At the DFT-PBEsol level, KLaSn2O6 (P4/mmm) shows a lattice parameter along the a axis of 4.048 Å, a unit-cell edge length c of 8.176 Å, a mass density of 6.340 g/cm3, a mean nearest-neighbor separation of 2.185 Å, a minimum first-shell distance around La of 2.685 Å and a longest La–neighbour distance in the first coordination sphere of 2.862 Å.
At the DFT-r2SCAN level, a 2D sheet of Hf3Zr2S10 shows a lattice parameter along the a axis of 3.660 Å, a b-axis length of 31.69 Å, a mean nearest-neighbor separation of 2.546 Å, a vertical height h between the lowest and highest atoms of 2.892 Å, a minimum first-shell distance around Hf of 2.539 Å and a longest Hf–neighbour distance in the first coordination sphere of 2.545 Å.
According to DFT-PBEsol, Al7GaN4P4 (Pm) (at 6 GPa) has a lattice parameter along the a axis of 5.890 Å, a b-axis length of 3.417 Å, a unit-cell edge length c of 11.32 Å, a mass density of 3.196 g/cm3, a mean nearest-neighbor separation of 2.024 Å and a minimum first-shell distance around P of 2.205 Å.
At the DFT-PBE level, defect chalcopyrite HgIn2Se4 (+1.5% isotropic strain within the (001) plane) shows a lattice parameter along the a axis of 6.109 Å, a unit-cell edge length c of 11.62 Å, a mass density of 5.715 g/cm3, a mean nearest-neighbor separation of 2.656 Å, a minimum first-shell distance around In of 2.644 Å and a longest In–neighbour distance in the first coordination sphere of 2.646 Å. As measured, unstrained HgIn2Se4 (defect chalcopyrite, I-4) has a density of 6.3 g/cm³. As measured, unstrained HgIn2Se4 (I-4) has a = 5.764, c = 11.8 Å.
According to DFT-PBE, InGaAl2P4 (P-4m2) has a lattice parameter along the a axis of 3.970 Å, a unit-cell edge length c of 11.24 Å, a mass density of 3.396 g/cm3 and a mean nearest-neighbor separation of 2.412 Å.
At the DFT-PBEsol level, ZrTi4N5 (R-3m) shows a lattice parameter along the a axis of 3.026 Å, a unit-cell edge length c of 37.09 Å, a mass density of 5.975 g/cm3, a mean nearest-neighbor separation of 2.126 Å, a minimum first-shell distance around Ti of 2.107 Å and a longest Ti–neighbour distance in the first coordination sphere of 2.123 Å.
At the DFT-PBEsol level, Li2Br3 (R-3c) (at 8 GPa) shows a lattice parameter along the a axis of 6.313 Å, a unit-cell edge length c of 15.88 Å, a mass density of 4.611 g/cm3, a mean nearest-neighbor separation of 2.438 Å, a minimum first-shell distance around Br of 2.438 Å and a longest Br–neighbour distance in the first coordination sphere of 2.543 Å.
At the DFT-PBEsol level, β-Si3N4 (P63/m) (+0.75% biaxial strain in the (0001) plane) shows a lattice parameter along the a axis of 7.690 Å, a unit-cell edge length c of 2.901 Å, a mass density of 3.135 g/cm3, a mean nearest-neighbor separation of 1.744 Å, a minimum first-shell distance around Si of 1.744 Å and a longest Si–neighbour distance in the first coordination sphere of 1.751 Å. Experimentally, unstrained Si3N4 (P63/m) has a density of 3.2 g/cm³ (ceramic, hot-pressed, >95% Si3N4). Experimentally, unstrained Si3N4 (β, P63/m) has a = 7.61, c = 2.92 Å.
According to DFT-PBE, NaYS2 (R-3m) has a lattice parameter along the a axis of 3.983 Å, a unit-cell edge length c of 20.04 Å, a mass density of 3.185 g/cm3 and a mean nearest-neighbor separation of 2.799 Å. In experiments on it, a = 3.968, c = 19.89 Å (α-NaFeO2 type, X-ray diffraction).
At the DFT-PBE level, CoNiCu2 (P3m1) (-3% isotropic strain within the (0001) plane) shows a lattice parameter along the a axis of 2.439 Å, a unit-cell edge length c of 8.504 Å, a mass density of 9.271 g/cm3, a mean nearest-neighbor separation of 2.439 Å, a minimum first-shell distance around Ni of 2.439 Å and a longest Ni–neighbour distance in the first coordination sphere of 2.565 Å.
According to DFT-PBEsol, α-Al (at 16 GPa) has a lattice parameter along the a axis of 3.829 Å, a mass density of 3.193 g/cm3, a mean nearest-neighbor separation of 2.707 Å, a minimum first-shell distance around Al of 2.707 Å, a longest Al–neighbour distance in the first coordination sphere of 2.707 Å and a volumetric change of -13.14 %. In experiments on Al (Fm-3m) at ambient pressure, a = 4.049 Å (298 K). In experiments on Al (face-centered cubic, Fm-3m) at ambient pressure, the density is 2.6989 g/cm³.
At the DFT-PBE level, Fe2RhNi (P4/mmm) (-1.5% uniaxial deformation along [001]) shows a lattice parameter along the a axis of 3.037 Å, a unit-cell edge length c of 10.84 Å, a mass density of 9.081 g/cm3, a mean nearest-neighbor separation of 2.521 Å, a minimum first-shell distance around Fe of 2.472 Å and a longest Fe–neighbour distance in the first coordination sphere of 2.604 Å.
According to DFT-r2SCAN, Nb3WO8 (Cmmm) (-0.75% isotropic strain within the (100) plane) has a lattice parameter along the a axis of 7.008 Å, a b-axis length of 6.973 Å, a unit-cell edge length c of 5.649 Å, a mass density of 7.105 g/cm3, a mean nearest-neighbor separation of 1.985 Å and a minimum first-shell distance around O of 1.928 Å.
At the DFT-PBE level, EuCo2Al9 (P6/mmm) (at 5 GPa) shows a lattice parameter along the a axis of 7.753 Å, a unit-cell edge length c of 3.799 Å, a mass density of 4.304 g/cm3, a mean nearest-neighbor separation of 2.473 Å, a minimum first-shell distance around Co of 2.238 Å and a longest Co–neighbour distance in the first coordination sphere of 2.512 Å. Experiment gives EuCo2Al9 (P6/mmm) at ambient pressure a = 7.865, c = 3.898 Å (293 K, diffraction).
At the DFT-PBE level, V3Ru2Rh3 (Pbam) shows a lattice parameter along the a axis of 5.351 Å, a b-axis length of 10.46 Å and a unit-cell edge length c of 3.947 Å.
At the DFT-PBE level, IrCoSi2 (P21) shows a lattice parameter along the a axis of 4.599 Å, a b-axis length of 4.633 Å, a unit-cell edge length c of 4.625 Å, a mass density of 10.36 g/cm3, a mean nearest-neighbor separation of 2.373 Å and a conventional unit cell angle β of 90.09 °.